Simulation summary

HfPbSe3Te (space group #156) by rVV10 → elastic modulus C33 36.32 GPa, elastic modulus C44 4.16 GPa, Poisson's ratio (Voigt–Reuss–Hill average) 0.340
AgZnGaS3 (space group Cm) by PBEsol → wavenumber of the lowest-lying optical phonon at the Brillouin zone centre (negative if imaginary) 45.87 cm-1
Li2SbTe4Y (space group #10) by PBEsol → Debye temperature derived from elastic moduli 214.4 K
F2Sr2Te2Zn (space group #115), biaxial ε_∥ = +2.4%, (100) plane by r2SCAN → wavenumber of the lowest-lying optical phonon at the Brillouin zone centre (negative if imaginary) 60.60 cm-1, direction-averaged optical dielectric constant 5.125, orientationally averaged refractive index in the long-wavelength limit 2.264
Al2GaN5Sc2 (space group #166) by PBEsol (remark: doubtful) → lattice contribution to the thermal conductivity normal to the c axis at 300 K 11.96 W/mK
B6TaZr2 (space group #191) by SevenNet-0 (machine-learned potential) → wavenumber of the lowest-lying optical phonon at the Brillouin zone centre (negative if imaginary) 124.4 cm-1
Rh5Sb3 (space group #65) by PBEsol → volume per atom 16.1 Å³/atom
IrSiGe (space group Pmn21) by GAM → density of states within about 0.4 eV of the Fermi energy 0.314 states/eV per atom, IrGe2–IrSi2 mixing energy (Pnnm endmembers as reference) -12.28 meV/atom
SrAu2InSn (space group Imm2) by PBEsol → E_f -0.49 eV per atom
magnesiocoulsonite (MgO4V2), [001] axis strained uniaxially by -0.8% by r2SCAN+rVV10 (remark: not the ground state) → net magnetization 0.57 μB/atom
YRu2In2C (space group P4/mmm) by HSE06 → E_f -0.22 eV per atom
GaInNSb (space group #31) by HSE06 → density of states within about 0.2 eV of the Fermi energy 0.220 states/eV per atom
MnRu3Si4Y2 (space group #21) by PBEsol (remark: doubtful: it relaxed to a cell whose proportions differ from the given one's by over 8%) → density of states within about 0.4 eV of the Fermi energy 0.593 states/eV per atom, spin polarisation near the Fermi level -15.21 %, shear modulus (VRH average) 79.60 GPa, modulus of elasticity (Hill average) 204.3 GPa, Γ-point frequency of the computational cell's topmost phonon branch 403.3 cm-1, maximum local spin moment 2.052 μ_B
rhombohedral Sb (space group R-3m) by HSE12 (remark: without LO-TO splitting) → highest-frequency Γ mode without LO–TO splitting 173 cm-1 [expt.: highest zone-centre phonon = 149.2 cm⁻¹ (rhombohedral beta-phase (grey arsenic type), Raman spectroscopy)]
beta-AlNi by rVV10+SOC → volume per atom 12.2 Å³/atom [expt.: volume = 11.96 Å³/atom (diffraction)]
Cl6Cs2Zr (space group #164), uniaxial ε_[1-100] = +1.5%, ε_⊥ = 0 by PET-OMAD-S (machine-learned potential) → strain-induced change in total energy 0.574 meV/atom, σ_uniaxial (tensile > 0) 0.399 GPa